We ran r²SCAN on VHf2NbO8 (Cmm2) and found that its largest spin moment on one atom is 1.495 μB.

When Ni3ZnO4 (#166) (+2% biaxial strain parallel to (0001)) is calculated with PBEsol+U, the largest spin moment on one atom is 1.709 μB.

When face-centered cubic cobalt is calculated with GGA-PBEsol, the largest spin moment on one atom is 1.585 μB. Measurements on Co (cubic close-packed (fcc), nanocrystalline, Fm-3m) find an ordered moment of 1.8 μB (film, 21.6 nm, for Co, 300 K, SQUID magnetometry).

We ran GGA-PBEsol on MnInF4 (#215) and found that its largest spin moment on one atom is 4.203 μB.

When GaCuF4 (#65) (cell parameters taken from CuInF4) is calculated with GGA-PBE, the largest spin moment on one atom is 0.066 μB.

When FeTl2O2 (#72) is calculated with PBE+U, the largest spin moment on one atom is 3.710 μB.

We ran GGA-PBEsol on holmium oxytelluride (Ho2O2Te) (#164) (cell parameters taken from Ho2O2Se) and found that its largest spin moment on one atom is 3.755 μB.

We ran GGA-PBEsol on TiCrCN (#160) ((0001)-plane biaxial strain: -3%, cell clamped out of plane) (remark: doubtful) and found that its largest spin moment on one atom is 0.607 μB.

When In7Ir2Fe (#42) is calculated with GGA-PBE, the largest spin moment on one atom is 2.320 μB.

We ran PBE+U on TlPdEu (#62) and found that its largest spin moment on one atom is 6.750 μB.

We ran r²SCAN on MnSeO4F (#62) and found that its largest spin moment on one atom is 3.770 μB.

We ran GGA-PBE on FeNi2Nb4As8 (P-4m2) and found that its largest spin moment on one atom is 1.180 μB.

When Ge2VSbS5 (#156) is calculated with LDA, the largest spin moment on one atom is 1.917 μB.

We ran WC on VTi2HfO8 (#3) (+1.6% biaxial strain parallel to (010)) and found that its largest spin moment on one atom is 0.923 μB.

When NbNiB2 (Pnma) is calculated with GGA-PBE, the largest spin moment on one atom is 0.000 μB.

We ran PBE+U on FeCr2Na3O6 (#12) and found that its largest spin moment on one atom is 4.270 μB.